DFT results

## Cd₆HgS₇ (R3m)
r2SCAN results
calculated smallest direct gap: 1.033 eV

## Ni₁₂Fe₃Mn (P4/mmm), in the unit cell of MnPd₃Ni₁₂
HISS results
near-Fermi-level density of states (DOS, window half-width ≈ 0.4 eV): 0.250 states/eV per atom
DOS spin polarization near E_F: -8.38 %
highest spin magnetic moment among all atomic sites: 4.319 μ_B

## Sn₅MgO₆ (P4mm), under 3 GPa pressure
rev-vdW-DF2 results
remark: doubtful: the gap is so narrow that the bands may be inverted
harmonic average of the effective mass of holes over crystal directions: 1.708 m_e

## CdCaO₂ (P4/nmm)
PBEsol results
mean atomic volume: 13 Å³/atom

## FeYB (P4/nmm), biaxially strained by +2% in the (001) plane
PBEsol results
remark: doubtful
DOS spin polarization near E_F: -3.70 %
highest spin magnetic moment among all atomic sites: 0.094 μ_B
average of the two in-plane principal stresses (tension taken as positive): 2.006 GPa

## NiCo₅Ti₆ (Immm)
PBEsol results
calculated bandgap energy: 0.0 eV

## Hf2CoNiSi4 (Pm), on the lattice of Ti2CoNiSi4
PBEsol results
calculated bandgap energy: 0.0 eV

## Ca₄N₂HBr (R3̄m)
HSE06 results
calculated smallest direct gap: 3.244 eV

## Pt₄MnNb₅ (P4/mmm)
BEEF-vdW results
remark: doubtful: it includes the strain energy of another functional's geometry
ΔH_f: -0.5 eV atom⁻¹

## AlCo₈Nb₂Ta (R3m), [0001] axis strained by +1%, remaining dimensions unchanged
PBEsol results
remark: doubtful
total magnetic moment per atom: 0.0 μB/atom

## boron monophosphide (P6₃/mmc), biaxially strained by -0.75% in the (0001) plane
HSE06 results
calculated bandgap energy: 1.1 eV
measured: unstrained BP (F-43m): band gap 2.0 eV (298 K)

## B₇N₅P₂ (I4̄m2)
vdW-DF2 results
remark: doubtful
harmonic average of the effective mass of holes over crystal directions: 0.348 m_e

## KRbH₂I₄ (I422), +1.5% [100] uniaxial strain
r2SCAN results
mean atomic volume: 37 Å³/atom

## NiPd₄Ru₄ (I4/mmm)
PBEsol results
remark: doubtful: two programs disagree under PBEsol
extinction coefficient at 589 nm: 5.827

## MgHgMn2Te4 (R3m)
PBEsol results
remark: not the ground state
ΔH_f: -0.2 eV atom⁻¹

## C₅H₄N₂O₃S₂ (P1̄), biaxially strained by -1.2% in the (001) plane
r²SCAN+D3(BJ) results
mean atomic volume: 11 Å³/atom
measured: unstrained C5H4N2O3S2 (P-1): volume 11.38 Å³/atom (293 K, diffraction)

## AlGa₄BP₆ (P3m1)
r2SCAN results
a-axis length: 3.760 angstrom
c lattice constant: 18.50 angstrom
crystal density: 3.684 g/cc
average distance from each atom to its closest neighbor: 2.258 angstrom

## SnTi₃ (Pm3̄m), biaxially strained by +0.8% in the (001) plane
r2SCAN results
crystal density: 6.052 g/cc
average distance from each atom to its closest neighbor: 2.932 angstrom
shortest bond length from Ti to its first coordination sphere: 2.932 angstrom
maximum distance from Ti to its first-shell neighbors: 2.961 angstrom
strain perpendicular to the (001) plane: -1.205 %
measured: unstrained SnTi3 (P63/mmc): density 6 g/cm³

## RuLaBa₂O₆ (R3̄), -0.8% [11̄00] uniaxial strain
HSE06 results
total magnetic moment per atom: 0.3 μB/atom

## hcp elemental manganese (P6₃/mmc), 10 GPa, hcp starting geometry
MS1 results
mean atomic volume: 10 Å³/atom
measured: Mn (I-43m) at ambient pressure: volume 12.21 Å³/atom (298 K, diffraction)

## SnCdCu₂Te₄ (Pmm2)
AM05 results
near-Fermi-level density of states (DOS, window half-width ≈ 0.2 eV): 0.109 states/eV per atom

## FeCoSn4 (I422)
PBEsol results
mean atomic volume: 18 Å³/atom

## BiSbS₄ (P1), P1-ordered, unlike-pair fraction 50%
PET-OMAD-S+D3(BJ) (machine-learned potential) results
ΔH_f: -0.4 eV atom⁻¹

## GeSi5 (P-3m1)
r2SCAN results
mean atomic volume: 21 Å³/atom